In the lab, BAs (F-43m) shows a smallest direct gap of 4.12 eV (298 K, ellipsometry). With DFT (LDA), we obtain for cubic boron monoarsenide in F-43m a calculated lowest direct bandgap of 3.274 eV.
With r2SCAN+D4, we obtain for a sheet of InGaSSe a calculated lowest direct bandgap of 1.793 eV.
With DFT (LDA), we obtain for Hf2ZrTiO8 in Cmmm a calculated lowest direct bandgap of 2.606 eV.
Calculations on SnSi4C5 in P3m1 (+1.5% biaxial strain in the (0001) plane) with HSE06@PBE yield a calculated lowest direct bandgap of 3.464 eV.
With DFT-PBE, we obtain for Y2TaNbO8 in Immm a calculated lowest direct bandgap of 2.466 eV.
Calculations on Sn3SiO8 in P2/m (at 20 GPa) with DFT-PBEsol yield a calculated lowest direct bandgap of 2.536 eV.
Calculations on strontium titanium tin oxide (Sr2TiSnO6) in P4/mmm (on the lattice of Ba2TiSnO6) with DFT-PBEsol yield a calculated lowest direct bandgap of 2.173 eV.
When unstrained Fe2TiO5 (alloy, Cmcm) is measured, the smallest direct gap is 2.16 eV (diffuse reflectance). Calculations on iron(III) titanate in Cmc21 (-1.5% uniaxial strain along [100]) with DFT-PBE yield a calculated lowest direct bandgap of 0.650 eV.
Calculations on calcium lead fluoride (CaPbF4) in R-3m (+2% biaxial strain in the (0001) plane) with HSE06@PBE yield a calculated lowest direct bandgap of 6.256 eV.
With DFT (r2SCAN), we obtain for BaSr2Ge3O9 in P4/mmm (+1.5% biaxial strain in the (110) plane) a calculated lowest direct bandgap of 0.686 eV.
With optB88-vdW, we obtain for hafnium tin oxide (HfSnO4) in Cmmm (-2.4% uniaxial strain along [100]) a calculated lowest direct bandgap of 2.289 eV.
Calculations on a sheet of Li3AlGa2S6 with hybrid DFT (HSE06) yield a calculated lowest direct bandgap of 3.907 eV.
Calculations on CdAlS2Cl in P2/m (at 3 GPa) with HSE06@PBE yield a calculated lowest direct bandgap of 2.650 eV.
Calculations on Bi3AsSe3 in R3m with DFT-PBE yield a calculated lowest direct bandgap of 1.432 eV.
Calculations on GeSi5 in P3m1 (at 4 GPa) with DFT-PBE yield a calculated lowest direct bandgap of 1.316 eV.
With rev-vdW-DF2, we obtain for ordered Hf0.75Zr0.25O2 in Pmm2 a calculated lowest direct bandgap of 4.566 eV.